First-principles data

| crystal | space group | system | method | theoretical smallest direct gap [eV] | experiment |
|---|---|---|---|---|---|
| indium monotelluride | P6̄m2, #187 | - | HSE06@PBE | 0.723 | InTe (tetragonal TlSe-type, I4/mcm): band gap 0.4 eV (77 K, scanning tunnelling spectroscopy) |
| ordered Zr₀.₅Ti₀.₅O₂ | Pmn2₁, #31 | - | HSE06+D3(BJ) | 5.065 | Zr0.5Ti0.5O2 (alloy, Pbcn): band gap 3.65 eV (diffuse reflectance at room temperature) |
| In1 N3 Sc1 Y1 | Imm2, #44 | - | PBE | 1.571 | - |
| La1 Lu1 O8 Ta2 | C2, #5 | (001) plane strained biaxially by +2%, remaining dimensions unchanged | HSE06@PBE | 5.994 | - |
| ordered SnGePI₀.₅Br₀.₅ | - | freestanding sheet, both in-plane lattice constants changed by -0.75% | PBEsol | 0.992 | - |
| anti-CdCl2-type cesium oxide | R3̄m, #166 | - | HSE06@PBE | 2.904 | smallest direct gap 2.2 eV (powder, 4.2 K, optical absorption) |
| Nb1 O5 Ta1 | Pmn2₁, #31 | - | PBE0@PBE | 5.453 | - |
| Al1 As1 B1 N1 | P6̄m2, #187 | at the lattice parameters of AlBNP | PBEsol+D3 | 0.474 | - |
| O2 Rb1 Sb1 | C2/c, #15 | - | HSE06@PBE | 3.196 | - |
| Bi1 Sb1 Se2 Te1 | R3m, #160 | biaxially strained by +1.5% in the (0001) plane | GW (G₀W₀@PBE) | 0.528 | unstrained Bi1 Sb1 Se2 Te1 (alloy, R-3m): band gap 0.26 eV (5 K, onset of infrared transmittance) |
| ordered Hf₀.₅Zr₀.₅S₂ | P3̄m1, #164 | at a pressure of 2 GPa | GW (G₀W₀@PBE) | 2.204 | - |
| O6 Pb2 Sn1 Zr1 | Pmm2, #25 | under uniaxial strain of -0.75% in the [100] direction | HSE06@PBE | 3.941 | - |
| TiSiN2O | Cc | -1.2% biaxial strain in the (001) plane | PBEsol | 2.591 | - |
| Se1 Te2 Zn3 | Cmc2₁, #36 | - | HSEsol | 1.796 | - |
| Nb1 Re1 S2 Te2 | - | freestanding sheet | r2SCAN | 1.270 | - |
| rutile tin dioxide | P4₂/mnm, #136 | (110) plane strained biaxially by +2.4%, remaining dimensions unchanged | PBEsol | 0.384 | unstrained SnO2 (P42/mnm): band gap 3.54 eV |